the strontium lanthanum aluminum oxide SrLaAlO4 [I4mm, tetragonal] was studied in r2SCAN meta-GGA (remark: without LO-TO splitting), where its maximum zone-center phonon frequency (no LO-TO splitting) equals 666 1/cm.
AuBiAsI [R3m] (on the lattice of AuBiAsBr) was studied in PBE+D3(BJ) (remark: without LO-TO splitting), where its maximum zone-center phonon frequency (no LO-TO splitting) equals 279 1/cm.
La2YSc3O9 [P-3m1] (on the lattice of La2YAl3O9) was studied in vdW-DF-C09, where its computed band gap Eg equals 2.5 eV.
HfGe2TiO8 [Pmm2, orthorhombic] (uniaxial strain ∥ [010]: +1%) was studied in PBE+D3(BJ), where its maximum distance from O to its first-shell neighbors equals 2.239 angstrom and its mean lateral strain ε_lat equals -0.213 %.
A sheet of BiBr3 was studied in HSE06 hybrid DFT, where its computed min. direct gap equals 3.880 eV.
Within WC, a 2D sheet of In2Ga2Se3Te (in-plane εxx = εyy = +3%) is found to have a computed band gap Eg of 1.0 eV.
Within DFT (PBEsol), the silver copper gallium selenide AgCuGa2Se4 [I-4, tetragonal] (-2% isotropic strain within the (001) plane) is found to have a relative change in the (001) interplanar spacing of 2.619 %.
A 2D sheet of HfZrSeS3O2 (in-plane εxx = εyy = +2%) was studied in DFT (PBE), where its average electron effective mass equals 0.71 mₑ.
Within DFT (PBEsol), the tungsten titanium oxide WTiO4 [Imm2, orthorhombic] (+2.4% isotropic strain within the (001) plane) is found to have an average DOS within approximately ±0.2 eV of the Fermi level of 0.294 states/eV per atom, an energy difference ΔE with respect to the unstrained lattice of 11.53 meV per atom and an avg. in-plane stress (+ = tension) of 4.697 GPa.
Within DFT (PBEsol), t-HfO2 (remark: doubtful) is found to have a reciprocal of the direction-averaged inverse hole effective mass of 1.253 mₑ.
Within DFT (PBEsol), intermetallic NbRh [P4/mmm, tetragonal] is found to have a K0 of 246 GPa.
Experiment gives Mo (Im-3m) a bulk modulus of 273 GPa (bcc, powder, 300 K, synchrotron XRD in diamond anvil cell). Within r2SCAN+rVV10, Mo is found to have a K0 of 279 GPa.